Task: estimate the RPBE result for the (010) surface of AuGa [Pnma] (3.7 Å film).
Answer: theoretical energy gap 0.00 eV
Experimentally, bulk AuGa (B31, Pnma) has a band gap of 0 eV (a metal, no gap).

Task: estimate the PBE0@PBE result for a two-dimensional crystal of CdZnCl₄ [No. 10] (2-layer stack).
Answer: theoretical energy gap 6.03 eV

Task: estimate the PBE+D3(BJ) result for SnSiGe₂ (11-20) [No. 160] (H-capped slab of thickness 8.2 Å).
Answer: theoretical energy gap 1.12 eV

Q: What does HSE06@PBE give for Mg₂ZnCdW₄O₁₆ [No. 5]?
A: The theoretical energy gap is 4.91 eV.

Q: What does PBEsol give for AsP (11-20) [No. 160] (21.8 Å thick)?
A: The theoretical energy gap is 0.00 eV.
In experiments on bulk P0.5As0.5 (alloy, Cmce), the band gap is 0.26 eV (absorption edge from polarised infrared reflection).

Q: What does HSE06@PBE give for A-type Y₂O₃ (11-20) (7.3 Å thick)?
A: The theoretical energy gap is 4.21 eV.
In experiments on bulk Y2O3 (Ia-3), the band gap is 5.7 eV.

Task: estimate the HSE06@PBE result for a (10-10)-cut slab of GaAs (slab thickness of about 10 Å).
Answer: theoretical energy gap 1.63 eV

Task: estimate the PBE result for Ag5PS4I2 [Amm2].
Answer: theoretical energy gap 1.13 eV

Q: What does r²SCAN give for rock-salt PbTe (001) (19.3 Å thick)?
A: The theoretical energy gap is 1.32 eV.
Experimentally, bulk PbTe (rock salt, Fm-3m) has a band gap of 0.31 eV (300 K).

Q: What does PBEsol give for NaBeAs [P63/mmc]?
A: The theoretical energy gap is 1.24 eV.

Task: estimate the HSE06@PBE result for BaCd₂P₂ [No. 164].
Answer: theoretical energy gap 1.39 eV
Experimentally, BaCd2P2 (P-3m1) has a band gap of 1.46 eV (powder, photoluminescence).

Q: What does PBE0@PBE give for Mg₂PCl (11-20) [No. 187] (9.0 Å thick)?
A: The theoretical energy gap is 3.35 eV.

Task: estimate the r²SCAN result for NaCl-type CeS (110) (22.1 Å thick).
Answer: theoretical energy gap 0.00 eV
As measured, bulk CeS (cubic, Fm-3m) has a band gap of 0 eV (metallic, no gap).

Q: What does PBE+D3(BJ) give for a two-dimensional crystal of 3R-MoSSe [No. 160] (2-layer stack)?
A: The theoretical energy gap is 0.80 eV.
As measured, MoSSe (P3m1) has a band gap of 1.96 eV (film, 1 layer, 13 K, scanning tunnelling spectroscopy).

Task: estimate the PBE result for the (010) surface of Ge2N2O [Cc] (8.1 Å film).
Answer: theoretical energy gap 1.76 eV

Task: estimate the PW91 result for Nb₂AsP (100) [No. 44] (6.7 Å thick).
Answer: theoretical energy gap 0.00 eV

Task: estimate the PBE0@PBE result for the (0001) surface of corundum-type In2O3 [R-3c] (4.9 Å film).
Answer: theoretical energy gap 3.27 eV
In experiments on bulk In2O3 (corundum type, R-3c), the band gap is 3.0 eV (approximate).

Q: What does PBE give for a (100)-cut slab of TaZrN (~8 Å thick, outermost Zr replaced by Nb)?
A: The theoretical energy gap is 0.00 eV.

Q: What does LDA give for Sc₂InAlGaN₅ [No. 12]?
A: The theoretical energy gap is 0.86 eV.

Task: estimate the PBE0 result for the (11-20) surface of InGaMgO4 [R3m] (6.7 Å film).
Answer: theoretical energy gap 4.10 eV

Q: What does PBEsol give for TlInS₂-III (11-20) (7.7 Å thick)?
A: The theoretical energy gap is 1.37 eV.
Experimentally, bulk TlInS2 (C2/c) has a band gap of 2.2 eV (indirect).

Q: What does HSE06 give for LuScGeSiO₇ [No. 1]?
A: The theoretical energy gap is 6.39 eV.

Task: estimate the rSCAN result for TlBiS₂ [No. 166].
Answer: theoretical energy gap 0.44 eV
Measurements on it find a band gap of 0.4 eV.

Task: estimate the r²SCAN result for ThFe₂CSi (100) [No. 63] (7.7 Å thick).
Answer: theoretical energy gap 0.00 eV